DFT results

We ran r2SCAN on Zn4CdS4Te (I4/m) and found that its near-Fermi-level density of states (DOS, window half-width ≈ 0.2 eV) is 0.134 states/eV per atom. When Fe2Pd3Ni3 (Pmmm) is calculated with PBEsol+SOC, the near-Fermi-level density of states (DOS, window half-width ≈ 0.2 eV) is 0.808 states/eV per atom, the highest spin moment of any atom is 3.063 Bohr magnetons and the maximum absolute m_orb over all atomic sites is 0.064 Bohr magnetons. When MnSnF6 (P-1) is calculated with r2SCAN, the magnetization M is 0.0 Bohr magnetons per atom. We ran r2SCAN on Ga4Al3P6As (R3m) (-0.5% biaxial strain in the (10-10) plane) and found that its average volume per atom is 21 Å³ per atom. We ran evGW@r²SCAN on SiSn (P-3m1) (-1% uniaxial strain along [11-20]) (remark: doubtful) and found that its computed smallest direct gap is 0.855 eV. When Hf3Zr3RhSb2 (P-62m) is calculated with TPSS (remark: doubtful: it includes the strain energy of another functional's geometry), the ΔHf is -0.7 eV per atom. When SnVF5 (Immm) (ISPIN = 1) is calculated with r2SCAN (remark: doubtful), the energy relative to the ferromagnetically initialized configuration is 1434 meV per V atom. We ran PBEsol on Ba2AgLiTe2F2 (P-4m2) (sheared by +2.25% between the [001] and [100] axes) and found that its absorption edge at α = 10 μm⁻¹ is 2.826 eV, its 589 nm reflectivity is 24.17 %, its n(589 nm) is 2.933, its extinction coefficient κ (λ = 589 nm) is 0.040, its n(193 nm) is 1.231 and its extinction coefficient κ (λ = 193 nm) is 1.331. We ran PET-OMat-S (machine-learned potential) on Ta2Nb2MoP5 (P-6m2) (uniaxial [11-20] strain of -0.75%) and found that its average volume per atom is 16 Å³ per atom. We ran PET-OMat-S (machine-learned potential) on CCrMo (P3m1) and found that its c44 is 82.94 GPa, its Voigt-Reuss-Hill Poisson ratio ν_VRH is 0.292, its polycrystalline longitudinal sound velocity is 7.043 km/s, its polycrystalline transverse sound velocity is 3.816 km/s and its Debye temperature from elastic constants is 565.5 K. We ran PET-OMat-S (machine-learned potential) on YIrIn (C2/m) (on the lattice of YCoIn) and found that its bulk modulus B is 127 GPa. When Mn2InAl (P4/mmm) is calculated with r2SCAN, the near-Fermi-level density of states (DOS, window half-width ≈ 0.2 eV) is 0.693 states/eV per atom, the mean Fermi velocity ⟨vF⟩ is 3.991 10⁵ m/s and the spin polarization near the Fermi level is -57.37 %. We ran PBEsol on KYHfTiO6 (F-43m) (at 4 GPa) and found that its average volume per atom is 12 Å³ per atom. We ran HSE06+D3(BJ) on C16H22Br6F2As2Sn (P-1) and found that its electron band mass is 1.56 mₑ. When NiSnBi (R-3m) is calculated with HSE06+D3(BJ), the average volume per atom is 21 Å³ per atom. When MgK2SiTeSe3 (Cm) (fixed MgTl2SiTeSe3 cell) is calculated with PBEsol (remark: doubtful), the hole effective mass mh* harmonically averaged over directions is 0.740 mₑ. We ran r2SCAN on PdTe5 (C2/m) (+2% (001) biaxial strain) and found that its average volume per atom is 31 Å³ per atom. We ran SCAN+rVV10 on wurtzite CdTe (P63mc) (sheared by +4.5% between the [0001] and [11-20] axes) and found that its computed band gap Eg is 1.0 eV. Experimentally, CdTe (P63mc) has a band gap of 1.47 eV (film, UV-Vis absorption). We ran LDA on MnNi (P4/mmm) (fixed MnPd cell) and found that its near-Fermi-level density of states (DOS, window half-width ≈ 0.4 eV) is 0.949 states/eV per atom and its highest spin moment of any atom is 3.566 Bohr magnetons. We ran r2SCAN on SrSn3Ti4O12 (Amm2) (at p = 4 GPa) and found that its maximum distance from Sn to its first-shell neighbors is 2.387 Å and its relative volume change is -7.540 %. When Fe3Co3Pd2 (P4mm) (at p = 3 GPa) is calculated with PBEsol+DMFT, the largest long-lived d-shell local moment in the paramagnetic state is 2.586 Bohr magnetons and the largest instantaneous d-shell moment m_inst is 2.801 Bohr magnetons. We ran r2SCAN on Rb2SI4 (I4/mmm) (fixed Rb2SBr4 cell) and found that its hole effective mass mh* harmonically averaged over directions is 0.561 mₑ. We ran r2SCAN on PtCoAl (C2/m) and found that its computed band gap Eg is 0.0 eV. When ZrTaRu2 (P4/mmm) (uniaxial [100] strain of +1.2%) is calculated with r²SCAN+D3(BJ)-ATM, the near-Fermi-level density of states (DOS, window half-width ≈ 0.2 eV) is 0.802 states/eV per atom, the mean Fermi velocity ⟨vF⟩ is 3.477 10⁵ m/s, the E(ε) − E(0) is 2.127 meV per atom and the uniaxial stress (+ tensile, − compressive) is 2.925 GPa. We ran PBEsol on TlYbS2 (P63/mmc) and found that its electron band mass is 0.36 mₑ. When A15 V3Sn (under uniaxial strain of -3.6% in the [111] direction, other dimensions fixed) is calculated with r2SCAN, the average nearest-neighbor distance is 2.511 Å, the shortest V–neighbor distance in the first coordination shell is 2.440 Å and the maximum distance from V to its first-shell neighbors is 3.099 Å. When Mn2B (I4/mcm) (-1.5% (001) biaxial strain) is calculated with vdW-DF2, the near-Fermi-level density of states (DOS, window half-width ≈ 0.2 eV) is 1.056 states/eV per atom, the E(ε) − E(0) is 6.411 meV per atom and the average in-plane stress (tensile positive) is -7.226 GPa. We ran optB88-vdW on InSc4N5 (I4/m) (+1.5% (001) biaxial strain) and found that its hole effective mass mh* harmonically averaged over directions is 0.448 mₑ. We ran HSE06 on Bi2O3 (P31c) and found that its computed smallest direct gap is 2.451 eV. Measurements on Bi2O3 (β, tetragonal, P-421c) find a band gap of 2.58 eV. When CuPdAu7 (P312) is calculated with PBEsol, the computed band gap Eg is 0.0 eV. We ran rVV10 on MnPd (P4/mmm) (at p = 12 GPa) (remark: not the ground state) and found that its mean Fermi velocity ⟨vF⟩ is 4.911 10⁵ m/s, its spin polarization near the Fermi level is -49.76 % and its highest spin moment of any atom is 3.829 Bohr magnetons. Experiment gives MnPd (CuAuI type, P4/mmm) at ambient pressure an ordered moment of 4.4 μB (for Mn, 298 K, neutron diffraction). We ran PBEsol on Co2FePtNi4Pd4 (P1) and found that its average volume per atom is 12 Å³ per atom.